First-principles data

crystal & symmetry & case & method & result & expt. \\
\hline
Rb3Sb2OCl10 & I4/mmm & - & r2SCAN+rVV10 & size of the O NMR quadrupolar coupling C_Q 11.3 MHz; max. NQR freq. (O) 3.40 MHz & - \\
Mg3VO4 & Cmmm, no. 65 & - & GW (G0W0 from r2SCAN) & calculated lowest direct bandgap 3.58 eV; Z_VBM 0.74; CBM quasiparticle weight Z 0.84 & - \\
SrZn(CO3)2 & R-3 & - & r²SCAN & V/N 11.6 A^3/atom & - \\
ScTiFeSi2 & C2/m, no. 12 & - & r²SCAN & worst-axis ρ_0λ 33.9 ×10⁻¹⁶ Ω m² & - \\
LaCuGaAl2 & Imm2 & - & r²SCAN & average QTAIM charge of La 1.39 e; average QTAIM charge of Cu -1.51 e; average QTAIM charge of Ga -0.69 e; average QTAIM charge of Al 0.41 e & - \\
Ag2MnSnCl6 & R-3 & - & r2SCAN+U+rVV10 & hull distance 45 meV/atom; volumetric mass density 4.02 g cm⁻³; ΔE_f with SOC -1.030 eV atom⁻¹ & - \\
Cs2PbCl6 & Fm-3m, no. 225 & - & r2SCAN+rVV10 & bulk-to-shear modulus ratio 1.83; P-wave velocity V_P 2.56 km s⁻¹; transverse sound velocity 1.44 km s⁻¹; v_m 1.60 km s⁻¹; Θ_D 152 K; minimum phonon thermal conductivity 0.31 W/m·K & - \\
Mg3IrSn3 & P63/mmc, no. 194 & - & r²SCAN & ΔH_f -0.22 eV atom⁻¹ & - \\
Ba3Ca2(PO4)3F & P63/m, no. 176 & - & r2SCAN+SOC & valence-band spin splitting 0.00 meV; valence-band spin-splitting coefficient α 0.00 eV Å; spin splitting of the conduction band 0.00 meV; SOC-induced spin-splitting parameter α (conduction band) 0.00 eV Å & - \\
ordered Zr0.75Ti0.25Sb & R3, no. 146 & - & r²SCAN & Drude plasma energy ħΩ_p 3.60 eV; Fermi velocity v_F (rms) 4.85 ×10⁵ m/s; bulk resistivity × electron mean free path 19.2 ×10⁻¹⁶ Ω m²; lowest free-carrier plasma energy 3.58 eV; ħω_p (max) 3.62 eV; ρλ product along the best axis 19.1 ×10⁻¹⁶ Ω m² & - \\
AgAlCl5 & C2/c, no. 15 & - & r2SCAN+rVV10 & electron mass parallel to the c-axis 0.84 m₀ & - \\
Cu3Ag & Pmmm, no. 47 & - & r²SCAN & unscreened Drude plasma energy 8.67 eV; minimum unscreened ħω_p over polarizations 8.55 eV; plasmonic quality factor −ε_1/ε_2 at 633 nm 1.7; percentage of solar radiation absorbed by an opaque slab 18 %; visible light transmittance of a 10 nm film 44 %; width of the hyperbolic region 0.00 eV & - \\
C24H16Cl2Cu2N2O2 & P-1, no. 2 & - & r2SCAN+rVV10 & V/N 9.9 A^3/atom & volume = 10.39 Å³/atom (293 K, diffraction) \\
AgCuF3 & P-1, no. 2 & - & HSE & calculated lowest direct bandgap 3.78 eV & - \\
In2(C2O4)3·6H2O & P21/c, no. 14 & - & r2SCAN+SOC & valence-band spin splitting 0.00 meV; valence-band spin-splitting coefficient α 0.00 eV Å; spin splitting of the conduction band 0.00 meV; SOC-induced spin-splitting parameter α (conduction band) 0.00 eV Å & - \\
Ca2IrSi3 & Fmmm, no. 69 & 193Ir Mössbauer parameters & r²SCAN & Ir isomer shift δ (vs. Ir metal) 0.86 mm/s & - \\